Computed values

formula & symmetry & system & functional & remark & calculated bandgap [eV] & experiment \\
\hline
1T-PtS$_2$ & - & - & HSE06+D3(BJ) & - & 1.14 & band gap 0.95 eV (layer-type structure) \\
Cu$_2$CdSnSTe$_3$ & Cm & under an applied pressure of 2 GPa & TM & doubtful: the gap is so narrow that the bands may be crossed or inverted & 0.14 & - \\
Ta2V2WMo & P4mm & - & DFT (LDA) & - & 0.00 & - \\
VNb$_2$Mn$_3$ & P4/mmm & using the TaNb$_2$Mn$_3$ cell parameters & hybrid DFT (HSE06) & - & 0.00 & - \\
Ba2ScRuO6 & Fm-3m & - & rev-vdW-DF2+SOC & not the ground state & 0.00 & - \\
ordered ZnS$_{0.5}$Se$_{0.5}$ & P3m1 & under an applied pressure of 4 GPa & hybrid DFT (HSE06) & - & 2.89 & - \\
CaWO$_4$ & I4$_1$/a & - & hybrid DFT (HSE06) & - & 5.28 & - \\
MgGeO3 & P21/m & +2.4% biaxial strain in the (001) plane & rVV10 & - & 2.49 & unstrained MgGeO3 (Pbca): optical gap 5.68 eV (polycrystal, 295 K, diffuse reflectance) \\